First-principles data

Task: estimate the r2SCAN+D3(BJ) result for C12H12Br2Cl2AuN2 in P-1 (+2.4% uniaxial strain along [100]).
Answer: volume per atom 12 Å^3/atom

Task: estimate the r²SCAN result for tetragonal intermetallic V5WRu4 in P4/mmm.
Answer: volume per atom 14 Å^3/atom

Task: estimate the r²SCAN result for trigonal BBrO3Sr2 in P321.
Answer: volume per atom 22 Å^3/atom

Task: estimate the HSE06+D3 result for triclinic C6H8N10O10 in P-1 (-0.8% biaxial strain in the (010) plane).
Answer: volume per atom 10 Å^3/atom
In the lab, unstrained C6H8N10O10 (P-1) shows a volume of 10.11 Å³/atom (173 K, diffraction).

Task: estimate the GGA-PBEsol result for hexagonal SRO (SrRuO3) in P6_3mc (at 15 GPa).
Answer: volume per atom 12 Å^3/atom
Measurements on SrRuO3 (Pnma) at ambient pressure find a volume of 12.08 Å³/atom (diffraction).

Task: estimate the HSE06 result for tetragonal AlCs2FH4 in P4/mmm.
Answer: volume per atom 20 Å^3/atom

Q: What does HSE06 give for Ru in Im-3m?
A: The volume per atom is 14 Å^3/atom.
Experimentally, Ru (P63/mmc) has a volume of 13.57 Å³/atom (diffraction).

Q: What does GGA-PBEsol give for Ni5Sn in C2/m (spins alternating (010) planes)?
A: The volume per atom is 12 Å^3/atom.

Task: estimate the HISS result for tetragonal intermetallic TaV7 in I4/mmm (at 4 GPa).
Answer: volume per atom 13 Å^3/atom

Task: estimate the rVV10 result for monoclinic C3HBrTe3 in P2_1/c (at 4 GPa).
Answer: volume per atom 20 Å^3/atom

Task: estimate the vdW-DF-C09 result for rhombohedral ordered Sn0.6Si0.4 in R-3m.
Answer: volume per atom 29 Å^3/atom

Task: estimate the GGA-PBEsol result for orthorhombic iron platinum oxide FePtO4 in Imm2.
Answer: volume per atom 10 Å^3/atom